{"compound": "aluminum tin selenide (Al2SnSe)", "space_group": "I-42d", "system": "+3% biaxial strain in (110), no Poisson relaxation", "method": "r2SCAN meta-GGA", "remark": "doubtful", "ε(0)": 15.3}
{"compound": "CuAg2Sn", "space_group": "I4/mmm", "method": "r2SCAN meta-GGA", "remark": "doubtful", "mean Fermi velocity ⟨vF⟩ [10⁵ m/s]": 10.66}
{"compound": "zinc silicon nitride (ZnSiN2)", "space_group": "I-42d", "method": "HSE06 hybrid DFT", "remark": "without LO-TO splitting", "top zone-centre optical mode [cm⁻¹]": 903}
{"compound": "η-AuSn4", "space_group": "Ccce", "system": "+1.6% biaxial strain in the (001) plane", "method": "MACE-MPA-0 (machine-learned potential)", "lowest zone-center optical phonon frequency (negative if imaginary) [cm⁻¹]": 18.78}
{"compound": "Fe2Pd2Al", "space_group": "R-3m", "method": "r²SCAN+rVV10", "atomic volume [A^3/atom]": 13.5}
{"compound": "Ir6Cd3Al2Ga", "space_group": "Cmmm", "method": "DFT (PBEsol)", "incompressibility [GPa]": 209}
{"compound": "aluminum niobate (AlNbO4)", "space_group": "P2/c", "system": "+2% (100) biaxial strain", "method": "G0W0+BSE", "binding energy of the lowest zero-momentum exciton [eV]": 0.667, "energy of the lowest optically active exciton [eV]": 4.346, "refractive index at 589 nm including excitonic effects": 2.285}
{"compound": "Pt-Ag-Cu compound PtAgCu", "space_group": "I4mm", "system": "lattice fixed to that of AuAgCu", "method": "HSE06 hybrid DFT", "theoretical Eg [eV]": 0.00}
{"compound": "CoAuIn3", "space_group": "P3m1", "system": "at 6 GPa", "method": "r2SCAN meta-GGA", "cell parameter a [angstrom]": 4.432, "lattice parameter c [angstrom]": 5.455, "crystallographic density Dx [g/cm3]": 10.74, "average distance from each atom to its closest neighbor [angstrom]": 2.656, "min. In–1NN distance [angstrom]": 2.600, "largest In–ligand distance in the first coordination shell [angstrom]": 3.001}
{"compound": "Ca8GeP2Sn", "space_group": "I4/mmm", "method": "DFT-LDA", "E_form [eV per atom]": -0.80}
{"compound": "ZnInGaTe4", "space_group": "I-4", "method": "MACE-MPA-0 (machine-learned potential)", "incompressibility [GPa]": 31}
{"compound": "titanium indium tin carbide (Ti4InSnC2)", "space_group": "P-6m2", "system": "lattice fixed to that of Ti4InAlC2", "method": "OFR2", "DOS near EF (about ±0.2 eV) [states/eV per atom]": 0.379}
{"compound": "lithium fluorosulfonate (LiSO3F)", "space_group": "C2/m", "system": "+0.75% (001) biaxial strain", "method": "DD-RSH-CAM", "theoretical minimum direct band gap [eV]": 12.05}
{"compound": "AsGa5P3Sb", "space_group": "R3m", "system": "lattice fixed to that of In5P3AsSb", "method": "HSE06 hybrid DFT", "theoretical Eg [eV]": 0.00}
{"compound": "PtPdSi4", "space_group": "P4/mmm", "system": "at 10 GPa", "method": "r²SCAN+SOC", "theoretical Eg [eV]": 0.00}
{"compound": "Cd4SSeTe2", "space_group": "Pmm2", "method": "r²SCAN+rVV10", "remark": "doubtful: two programs disagree under rVV10", "atomic volume [A^3/atom]": 25.5}
{"compound": "Cr-Ga compound Cr3Ga", "space_group": "Fm-3m", "method": "HSE06 hybrid DFT", "DOS near EF (about ±0.2 eV) [states/eV per atom]": 0.335, "near-EF spin polarization [%]": -20.17, "max. atomic spin moment ms [μB]": 3.694}
{"compound": "Mg-Rh-Al compound MgRh2Al", "space_group": "P4/mmm", "method": "r2SCAN meta-GGA", "atomic volume [A^3/atom]": 13.9}
{"compound": "MgCu2SiS4", "space_group": "Pmn21", "system": "+1% biaxial strain in the (001) plane", "experiment": "MgCu2SiS4 (Pmn21): a = 7.563, b = 6.448, c = 6.179 Å (single crystal, single-crystal X-ray diffraction, on the paper's own axes); unstrained MgCu2SiS4 (orthorhombic, Pmn21): density 3.392 g/cm³ (from X-ray cell)", "method": "r2SCAN meta-GGA", "cell parameter a [angstrom]": 7.618, "unit-cell edge length b [angstrom]": 6.470, "lattice parameter c [angstrom]": 6.128, "crystallographic density Dx [g/cm3]": 3.384, "average distance from each atom to its closest neighbor [angstrom]": 2.221, "min. Cu–1NN distance [angstrom]": 2.293}
{"compound": "SnO2", "space_group": "Ama2", "experiment": "SnO2 (P42/mnm): band gap 3.6 eV (n-type)", "method": "HSE06 hybrid DFT", "theoretical minimum direct band gap [eV]": 3.970}
{"compound": "calcium hafnium zirconium phosphide (Ca2HfZrP4)", "space_group": "P2/m", "system": "lattice fixed to that of Sr2HfZrP4", "method": "MACE-MPA-0 (machine-learned potential)", "lowest zone-center optical phonon frequency (negative if imaginary) [cm⁻¹]": 78.63}
{"compound": "La-Ag-Zn-Ga compound LaAgZnGa2", "space_group": "I-4m2", "method": "r2SCAN meta-GGA", "phonon-limited in-plane resistivity ρab at 300 K [μΩ-cm]": 16.75, "c-axis electron-phonon resistivity at 300 K [μΩ-cm]": 12.44, "EPC constant λ": 0.378, "electron mean free path at 300 K [nm]": 10.06}
{"compound": "Cd4SSe3", "space_group": "P-4m2", "method": "r2SCAN meta-GGA", "remark": "without LO-TO splitting", "top zone-centre optical mode [cm⁻¹]": 260}
{"compound": "As2GaIn2Sb", "space_group": "P1", "method": "r2SCAN meta-GGA", "atomic volume [A^3/atom]": 28.5}
{"compound": "Sc2Te3", "space_group": "P21/m", "method": "DFT (PBEsol)", "G_VRH [GPa]": 21.09, "VRH-averaged elastic modulus E [GPa]": 52.64, "Poisson's ratio (Voigt–Reuss–Hill average)": 0.248, "longitudinal sound speed in the polycrystalline material [km/s]": 3.396, "isotropic aggregate VS [km/s]": 1.965, "θD from elastic constants [K]": 212.0}
{"compound": "AgHSe", "space_group": "Aem2", "system": "+2% (100) biaxial strain", "method": "rVV10", "remark": "without LO-TO splitting", "top zone-centre optical mode [cm⁻¹]": 2214}
{"compound": "Ta-Ag-Zn compound TaAgZn2", "space_group": "P4mm", "method": "r²SCAN+SOC", "atomic volume [A^3/atom]": 15.6}
{"compound": "Al2PSb", "space_group": "R3m", "system": "-1.5% (10-10) biaxial strain", "method": "r²SCAN+rVV10", "total energy per atom referenced to zero strain [meV/atom]": 5.094, "mean biaxial stress (tension positive) [GPa]": -2.238}
{"compound": "RbKCaSnO4", "space_group": "P2/m", "system": "-3% biaxial strain in the (001) plane", "method": "DFT (PBEsol)", "theoretical minimum direct band gap [eV]": 2.334}
{"compound": "Ti-Mn-Ga compound TiMn2Ga", "space_group": "Fm-3m", "system": "-1.2% (001) biaxial strain", "method": "MGGAC", "remark": "doubtful", "DOS near EF (about ±0.2 eV) [states/eV per atom]": 0.686, "mean Fermi velocity ⟨vF⟩ [10⁵ m/s]": 4.257, "near-EF spin polarization [%]": -29.95, "max. atomic spin moment ms [μB]": 3.351}
{"compound": "Ag3F7Si", "space_group": "Cm", "method": "r2SCAN meta-GGA", "me* [m₀]": 0.68}
{"compound": "GeSSnTe", "space_group": "R3m", "method": "MACE-MPA-0 (machine-learned potential)", "incompressibility [GPa]": 35}